Computed values

formula, symmetry, system, lab value, theory, remark, result
trigonal AlGaP2, "P3m1, no. 156", -, -, DFT-PBE, -, V/N 20.9 Å³ per atom
trigonal Al2BAs3, "P3m1, no. 156", -, -, PET-OMAD-S (machine-learned potential), -, V/N 19.8 Å³ per atom
Mg2ZnO3, P3m1, -1.6% biaxial strain in the (0001) plane, -, DFT (LDA), -, harmonic mean of the directional hole effective masses 0.975 m0; strain energy Es 3.979 meV/atom; ⟨σ∥⟩ (tension positive) -3.423 GPa
rhombohedral Sc2TaNbSe6, "R3, no. 146", "(0001) biaxial strain, ε = +3%", -, DFT-PBE, -, out-of-plane strain ε⊥ for the (0001) orientation -2.396 %
NaBiZr2O6, Fm-3m, -, -, AM05, -, V/N 13.9 Å³ per atom
rhombohedral HTaO3, "R-3c, no. 167", -, -, DFT (r2SCAN), -, average high-frequency dielectric constant 5.977; polarization-averaged long-wavelength refractive index 2.445; Δn (ne − no) -0.038
monoclinic GaAl2N3, "Cm, no. 8", Cm atomic arrangement with 39% mixed pairs, -, LAK, doubtful: it includes the strain energy of another functional's geometry, E_form -1.30 eV per atom
ZrNbN2, P-6m2, -, -, MACE-MPA-0 (machine-learned potential), -, lowest zone-center optical phonon frequency (negative if imaginary) 169.9 cm^-1
tetragonal SiO2, "I4/mmm, no. 139", "(001) biaxial strain, ε = +1%", unstrained SiO2 (phase not stated): band gap = 9.0 eV (indirect), HSE06@PBE, -, theoretical energy gap 7.14 eV
orthorhombic HfZrO4, "Pmmn, no. 59", "(001) biaxial strain, ε = -0.8%", -, DFT-PBE, -, electron effective mass 1.01 m0
monoclinic TaNSe, "C2/m, no. 12", -, -, DFT-PBEsol, -, theoretical energy gap 0.22 eV
orthorhombic TaNb2N3, "Immm, no. 71", -, -, optB88-vdW, -, V/N 10.8 Å³ per atom
cubic MgCd, "Fd-3m, no. 227", constrained to the LiCd lattice, -, DFT (r2SCAN), without LO-TO splitting, highest phonon wavenumber at q = 0 (without LO–TO splitting) 275 cm^-1
Cd2PCl, R3m, +1.6% biaxial strain in the (0001) plane, -, DFT-PBEsol, -, out-of-plane strain ε⊥ for the (0001) orientation -1.332 %
monoclinic In5AlAs6, "Cm, no. 8", under uniaxial strain of +1.5% in the [100] direction, -, DFT (r2SCAN), -, strain energy Es 1.695 meV/atom; stress along the uniaxial loading direction (positive for tension) 1.315 GPa
wurtzite GaN, -, "(0001) biaxial strain, ε = +2%", unstrained GaN (P63mc): volume = 11.52 Å³/atom (diffraction), SevenNet-l3i5 (machine-learned potential), -, V/N 12.1 Å³ per atom
trigonal InGa3Sb3As, "P3m1, no. 156", -, -, DFT (r2SCAN), -, V/N 28.7 Å³ per atom
monoclinic Fe2CoMn, "P2/m, no. 10", -, -, PET-OMat-S (machine-learned potential), -, bulk modulus B0 150 GPa
rhombohedral Sr3VMnO8, "R3m, no. 160", "(0001) biaxial strain, ε = +3%", -, TPSS, -, electron effective mass 1.90 m0
α-LiAlO2, R-3m, +1.5% biaxial strain in the (0001) plane, -, DFT-PBEsol, -, out-of-plane strain ε⊥ for the (0001) orientation -0.374 %
monoclinic ZnAl6SiN8, "Pm, no. 6", -, -, PBEsol+D3(BJ), doubtful: it includes the strain energy of another functional's geometry, E_form -1.34 eV per atom
PbGe, P63mc, at 4.5 GPa, -, DFT (r2SCAN), -, V/N 29.4 Å³ per atom
hexagonal Pt6PbSi2, "P-6, no. 174", -, -, DFT (r2SCAN), -, volumetric mass density 16.53 g cm⁻³; average distance from each atom to its closest neighbor 2.516 Å; lattice parameter along the a axis 6.796 Å; lattice parameter c 3.602 Å; ⟨d⟩ from the Pb site to its 3 NNs 2.699 Å
BiSbSTe2, R3m, -, -, GW (G₀W₀@PBEsol), -, theoretical energy gap 0.70 eV
CsCdBr3, P63/mmc, -, optical gap = 4.1 eV (experimental value quoted from earlier work), LAK, -, theoretical energy gap 3.62 eV
ilmenite-type MgTiO3, -, -, band gap = 3.7 eV (298 K), hybrid DFT (HSE06), -, theoretical energy gap 5.12 eV
trigonal RuIr3Ni2Si3, "P3m1, no. 156", under uniaxial strain of -3% in the [0001] direction, -, PET-OMAD-S (machine-learned potential), -, strain energy Es 5.285 meV/atom; stress along the uniaxial loading direction (positive for tension) -3.810 GPa
rhombohedral InB6Sb7, "R3m, no. 160", -, -, DFT-PBE, -, E_form 0.38 eV per atom
rhombohedral Zn5S4Se, "R3m, no. 160", -, -, PET-MAD-S 1.6 (machine-learned potential), -, V/N 20.2 Å³ per atom
Cu3Au-type Ni3Mn, -, -, volume = 11.60 Å³/atom (diffraction), AM05, -, V/N 10.7 Å³ per atom
rhombohedral LiAlSe2, "R-3m, no. 166", -, -, DFT (LDA), without LO-TO splitting, highest phonon wavenumber at q = 0 (without LO–TO splitting) 414 cm^-1
monoclinic Pb3Ti2SnO9, "Cm, no. 8", -, -, r2SCAN+rVV10, -, harmonic mean of the directional hole effective masses 0.658 m0